Calculated properties

[MACE-MPA-0 (machine-learned potential)] KPdIn (F-43m), at 1.5 GPa: volume = 27.7 Å³/atom
[DFT (LDA)] Pb2CGe (R3m): volume = 24.7 Å³/atom
[vdW-DF-cx] CdLiH2 (P4/mmm): volume = 11.6 Å³/atom
[AM05] Be2Zn2STe3 (Cm), +1% biaxial strain in the (001) plane: volume = 23.3 Å³/atom
[DFT-PBE] In3GaTe4 (I-42m): volume = 32.4 Å³/atom
[rigid-ion Morse (force field)] ilmenite-type MnGeO3 (R-3), at 5 GPa: volume = 10.2 Å³/atom; vs experiment: MnGeO3 (Pbca) at ambient pressure: volume 12.20 Å³/atom (diffraction)
[GFN1-xTB (tight binding)] trinickel silicide (Pm-3m), +1.2% (111) biaxial strain: volume = 12.8 Å³/atom
[MACE-MPA-0 (machine-learned potential)] PbZnTi4C2 (P-6m2): volume = 14.8 Å³/atom
[PBE+D3(BJ)] Sb3B5N8 (P3m1): volume = 11.6 Å³/atom
[SevenNet-l3i5 (machine-learned potential)] PdPt3SiGe3 (Pm), +1.6% biaxial strain in the (010) plane: volume = 16.6 Å³/atom
[DFT-r2SCAN] W2MoO9 (P4/mmm): volume = 13.8 Å³/atom
[PBE+D3(BJ)] NbZrHfS6 (P3m1), -1.2% (0001) biaxial strain: volume = 20.1 Å³/atom
[PET-MAD-S 1.6 (machine-learned potential)] PtZrGe2 (Pmn21): volume = 18.0 Å³/atom
[SevenNet-0+D3(BJ) (machine-learned potential)] HfAl2SrO6 (Imm2), -1.5% axial strain in the [100] direction: volume = 10.2 Å³/atom
[LAK] rock-salt ScN (Fm-3m): volume = 11.6 Å³/atom; vs experiment: volume 11.46 Å³/atom (diffraction)
[DFT-PBEsol] Na2NI (P-6m2): volume = 23.9 Å³/atom
[revPBE+D3(BJ)+SOC] AgCuN (P-6m2): volume = 13.3 Å³/atom
[DFT-r2SCAN] AlCoAg2 (P4/mmm): volume = 14.5 Å³/atom
[PET-OMat-S (machine-learned potential)] Fe2CO (R-3m): volume = 10.3 Å³/atom
[PET-OMat-S (machine-learned potential)] AlTaTiC (P-3m1): volume = 14.3 Å³/atom
[DFT-PBE] cadmium antimonide (Pbca), -3% (010) biaxial strain: volume = 29.3 Å³/atom; vs experiment: unstrained CdSb (Pbca): volume 28.46 Å³/atom (diffraction)
[DFT-PBE] Au2PbPSb (Amm2), +4.5% biaxial strain in the (001) plane: volume = 28.1 Å³/atom
[MACE-MPA-0 (machine-learned potential)] stannite SnHgCu2S4: volume = 22.0 Å³/atom
[DFT-r2SCAN] D023 zirconium trialuminide: volume = 17.2 Å³/atom; vs experiment: volume 17.34 Å³/atom (diffraction)
[GFN1-xTB (tight binding)] AlB7N8 (Pmm2) (remark: doubtful: it relaxed to a cell whose proportions differ from the given one's by over 8%): volume = 10.5 Å³/atom
[DFT-PBEsol] Ca2TiSnO6 (P4/mmm): volume = 12.2 Å³/atom
[WC] ordered In0.5Al0.5Sb (P-4m2): volume = 32.2 Å³/atom
[MACE-MPA-0 (machine-learned potential)] zirconium diphosphide (Pnma): volume = 16.2 Å³/atom; vs experiment: volume 16.69 Å³/atom (diffraction)
[SevenNet-0 (machine-learned potential)] willemite-II silicon nitride, 12 GPa: volume = 9.3 Å³/atom; vs experiment: Si3N4 (P63/m) at ambient pressure: volume 10.40 Å³/atom (295 K, diffraction)
[DFT (LDA)] MgBe2N2 (P-3m1): volume = 7.4 Å³/atom; vs experiment: volume 7.70 Å³/atom (diffraction)
[SevenNet-l3i5 (machine-learned potential)] NiRbI3 (P63/mmc): volume = 37.2 Å³/atom
[DFT-PBEsol] ordered SrHf0.5Ti0.5O3 (P4/mmm), 3 GPa: volume = 12.6 Å³/atom